{"compound": "hexagonal Ru2B3", "space_group": "No. 194", "system": "single cadmium impurity atom", "method": "r2SCAN", "solution energy of Cd [eV]": 4.42, "enthalpy of solution of Cd at saturation [eV]": 4.42, "change in supercell volume due to one Cd atom [Å^3]": 6.7, "binding energy of the cadmium–vacancy complex [eV]": 1.03}
{"compound": "cubic CaGdMg2(331) slab", "space_group": "No. 225", "method": "r2SCAN+rVV10", "surface energy per unit area [J m⁻²]": 0.93}
{"compound": "tetragonal Pr4HgSe3", "space_group": "No. 139", "method": "r2SCAN+rVV10", "shear modulus [GPa]": 38, "modulus of elasticity in tension [GPa]": 98}
{"compound": "rhombohedral CsPO2NH", "space_group": "No. 148", "method": "r2SCAN", "net magnetization [Bohr magnetons per atom]": 0.00}
{"compound": "triclinic Bi(N3)3", "space_group": "No. 2", "method": "r2SCAN+rVV10", "bulk modulus B_0 [GPa]": 26}
{"compound": "tetragonal Co2O(AsO4)", "space_group": "No. 141", "method": "r2SCAN", "formation enthalpy [eV per atom]": -1.24}
{"compound": "Sr3Pd2Cu", "space_group": "Pnma", "method": "r2SCAN", "ρ [g/cc]": 5.37, "ΔE vs. competing phases [meV atom⁻¹]": 18, "cohesion energy [eV per atom]": 3.35, "density of states at the Fermi level [per eV per atom]": 0.52}
{"compound": "rhombohedral ZrAl8C7(10-14) slab", "space_group": "No. 166", "method": "r2SCAN", "r2SCAN molecular adsorption energy of H2 [eV]": -0.10}
{"compound": "monoclinic Hf4ZrC4", "space_group": "No. 8", "method": "r2SCAN", "formation enthalpy [eV per atom]": -1.00}
{"compound": "CdIn2SiAs4", "space_group": "I-42m", "system": "Ag on Cd's site", "method": "r2SCAN+rVV10, against HSE06's band edges", "acceptor ionization energy [eV]": 0.38, "min(E_T − E_V, E_C − E_T) for the deepest defect level [eV]": 0.38}
{"compound": "NbIn", "space_group": "I4/mmm", "method": "r2SCAN+rVV10", "ρ [g/cc]": 8.19, "ΔE vs. competing phases [meV atom⁻¹]": 71, "cohesion energy [eV per atom]": 4.76, "density of states at the Fermi level [per eV per atom]": 0.73}
{"compound": "cubic V7Pt(211) slab", "space_group": "No. 229", "method": "r2SCAN", "surface energy per unit area [J m⁻²]": 2.99}
{"compound": "Ag2AuBr6", "space_group": "P-1", "method": "r2SCAN+rVV10", "computed bandgap [eV]": 0.60}
{"compound": "rhombohedral Pb4Bi2Se7", "space_group": "No. 166", "method": "r2SCAN", "V/N [Å3/atom]": 29.8}
{"compound": "orthorhombic CuHgSI", "space_group": "No. 33", "method": "r2SCAN", "V/N [Å3/atom]": 26.5, "lab value": "volume = 26.18 Å³/atom (diffraction)"}
{"compound": "orthorhombic NbCuSi", "space_group": "No. 62", "method": "r2SCAN", "ρ [g/cc]": 7.33, "ΔE vs. competing phases [meV atom⁻¹]": 23, "cohesion energy [eV per atom]": 5.50, "density of states at the Fermi level [per eV per atom]": 0.11}
{"compound": "cubic V6MnGe", "space_group": "No. 200", "method": "r2SCAN", "energy cost of the most favourable interchange of two atoms of different species [eV]": -0.21}
{"compound": "orthorhombic SrSnO2", "space_group": "No. 59", "method": "r2SCAN+rVV10", "ε_STH − ε_VBM [eV]": 0.45, "E_ST (hole) [eV]": 0.096}
{"compound": "monoclinic Hf3SnO8", "space_group": "No. 3", "system": "neutral V_{O}, O-rich regime", "method": "r2SCAN", "E_f [eV]": 4.74}
{"compound": "AlSb2Te2Br4", "space_group": "P-1", "method": "r2SCAN+rVV10", "shear modulus [GPa]": 4, "modulus of elasticity in tension [GPa]": 12}
{"compound": "orthorhombic Nb4GaC2", "space_group": "No. 63", "method": "r2SCAN", "bulk modulus B_0 [GPa]": 224}
{"compound": "SrGe(BO3)2", "space_group": "R-3", "system": "(10-14) surface", "method": "r2SCAN", "E_vac − E_VBM [eV]": 6.58}
{"compound": "orthorhombic LaGe(001) slab", "space_group": "No. 62", "method": "r2SCAN+rVV10", "WF [eV]": 2.74}
{"compound": "tetragonal Nd5AlTe4", "space_group": "No. 87", "method": "r2SCAN+rVV10", "shear modulus [GPa]": 33, "modulus of elasticity in tension [GPa]": 83}